| crystal | space group | system | functional | remark | result | expt. |
|---|---|---|---|---|---|---|
| LuBiO₄ | P2₁/c | - | HSE06 hybrid DFT | - | calculated smallest direct gap 2.426 eV | - |
| AlHf₂NbO₈ | I4̄m2 | -2.4% equibiaxial strain in (001), other strain components zero | DFT (PBEsol) | - | calculated smallest direct gap 2.665 eV | - |
| Mg₂MnWO₆ | P2₁/c | ferromagnetic (001) planes stacked antiferromagnetically | HSE06 hybrid DFT | - | calculated smallest direct gap 2.146 eV; largest spin moment on one atom 4.522 μB | - |
| WMo₂Se₄Te₂ | P3m1 | +3.6% strain applied along the [112̄0] axis | HSE06+D3 | - | calculated smallest direct gap 0.906 eV; hole mass (harmonic mean over directions) 0.619 m_e; energy relative to the unstrained cell 13.35 meV/atom; uniaxial stress, positive in tension 5.234 GPa | - |
| epsilon-FeSi | - | external pressure of 12 GPa | PBE0 | - | calculated smallest direct gap 1.954 eV | FeSi (P213) at ambient pressure: smallest direct gap 0.08 eV (single crystal, 4.2 K, infrared reflectivity and THz spectroscopy) |
| SnSe₂ | R3̄m | - | HSE06+D3(BJ) | - | calculated smallest direct gap 1.265 eV | SnSe2 (P-3m1): smallest direct gap 1.62 eV (optical measurement) |
| C₇H₄BrNSe | P2₁ | - | HSE06+D3 | - | calculated smallest direct gap 3.205 eV; hole mass (harmonic mean over directions) 5.341 m_e | - |
| CS2 | Pa-3 | - | SCAN | - | calculated smallest direct gap 3.790 eV | - |
| Cs₃ClBr₂ | P3̄m1 | - | DFT (PBEsol) | - | calculated smallest direct gap 4.441 eV | - |
| SbInSeTe₂ | R3m | - | rev-vdW-DF2 | doubtful: the gap is so narrow that the bands may be crossed or inverted | calculated smallest direct gap 0.148 eV | - |
| C₈H₆CrO₄ | P1̄ | - | GW (G0W0 from r2SCAN) | - | calculated smallest direct gap 4.814 eV | - |
| AlGeTaO6 | P42nm | +2% uniaxial strain along [001] | HSE06 hybrid DFT | - | calculated smallest direct gap 3.620 eV; energy relative to the unstrained cell 5.164 meV/atom; uniaxial stress, positive in tension 8.384 GPa | - |